## F6 K2 Si1 in Fm-3m
PET-MAD-S 1.6+D3(BJ) (machine-learned potential) results
volume: 14 Å³/atom
experiment: volume 14.99 Å³/atom (diffraction)

## Hf1 O6 Pb2 Sn1 in P4/mmm
GGA-PBE results
volume: 14 Å³/atom

## wurtzite GaN in P63mc, +0.8% biaxial strain in the (11-20) plane
PET-MAD-S 1.6+D3(BJ) (machine-learned potential) results
volume: 11 Å³/atom
experiment: unstrained GaN (P63mc): volume 11.52 Å³/atom (diffraction)

## IrCo3Si4 in R3
PET-OMat-S (machine-learned potential) results
volume: 12 Å³/atom

## body-centered cubic Nb, -1.5% biaxial strain in the (001) plane
GGA-PBEsol results
volume: 17 Å³/atom
experiment: unstrained Nb (Im-3m): volume 18.56 Å³/atom (diffraction)

## SrHg in Pm-3m
GGA-PBE results
volume: 32 Å³/atom
experiment: volume 30.16 Å³/atom (diffraction)

## O6 Sc2 Sn1 Sr1 in R32, at 8 GPa
PET-MAD-S 1.6 (machine-learned potential) results
volume: 12 Å³/atom

## P1 W1 in P-6m2
optB88-vdW results
volume: 15 Å³/atom
experiment: P1 W1 (Pnma): volume 14.39 Å³/atom (diffraction)

## As1 Li1 Mn1 in P4/nmm, +1% uniaxial strain along [110]
GGA-PBEsol results
volume: 14 Å³/atom

## NaZn2Ge2 in I4/mmm, -1% uniaxial strain along [001]
DFT-LDA results
volume: 18 Å³/atom

## F1 H2 La1 in P6/mmm, -2% uniaxial strain along [11-20]
r²SCAN results
volume: 17 Å³/atom

## Al3InN4 in Cm, -1.5% uniaxial strain along [010]
r²SCAN results
volume: 12 Å³/atom

## Nb2 O5 in P2/m
MACE-MPA-0 (machine-learned potential) results
remark: doubtful
volume: 14 Å³/atom
experiment: Nb2 O5 (C2/c): volume 11.91 Å³/atom (diffraction)

## Ag1 Bi1 Br1 Ni1 in R3m, at 4.5 GPa
PET-OMAD-S (machine-learned potential) results
volume: 21 Å³/atom

## Co9 Ni2 Pt1 in P4/mmm
PET-OMat-S (machine-learned potential) results
volume: 11 Å³/atom

## Ni1 O4 S1 in Cmcm
GGA-PBEsol results
volume: 10 Å³/atom
experiment: volume 10.68 Å³/atom (diffraction)

## Mo1 S4 Sn1 in P2/m
rev-vdW-DF2 results
volume: 21 Å³/atom

## Al1 C3 Mo4 in P63/mmc, +1.5% uniaxial strain along [11-20]
GGA-PBEsol results
volume: 12 Å³/atom

## Au2 Ga2 S1 Se3 in P3m1
PBE+D3(BJ) results
volume: 24 Å³/atom

## Ru2CoPdSi8 in P2/m
DFT-LDA results
volume: 14 Å³/atom

## antiperovskite Fe3PdN, -1.5% biaxial strain in the (001) plane
GGA-PBEsol results
volume: 11 Å³/atom

## MgTi4O8 in R-3m, +1.5% biaxial strain in the (0001) plane
GFN1-xTB (tight binding) results
volume: 10 Å³/atom

## Sn5C4Ge in R3m
GGA-PBEsol results
volume: 18 Å³/atom

## Hf1 O6 Sn1 Sr2 in I4/m
LDA+U results
volume: 13 Å³/atom

## Si2GeSn in P3m1, -3% uniaxial strain along [11-20]
DFT-LDA results
volume: 23 Å³/atom

## C2 Ge3 Si3 Ta2 in Imm2
GGA-PBE results
volume: 16 Å³/atom

## SnWO5 in Amm2
r²SCAN results
volume: 14 Å³/atom

## As1 B3 Ga1 N3 in Cm, at 4 GPa
DFT-LDA results
volume: 11 Å³/atom

## Bi2 Mg1 O5 in Cmcm
PW91 results
volume: 17 Å³/atom

## pyrite-type CdSe2
PET-OMAD-S (machine-learned potential) results
volume: 24 Å³/atom

## As2 In5 P3 in R3m
PET-MAD-S 1.6 (machine-learned potential) results
volume: 27 Å³/atom

## Nb1 O4 Sc1 in P-4m2
GGA-PBE results
volume: 11 Å³/atom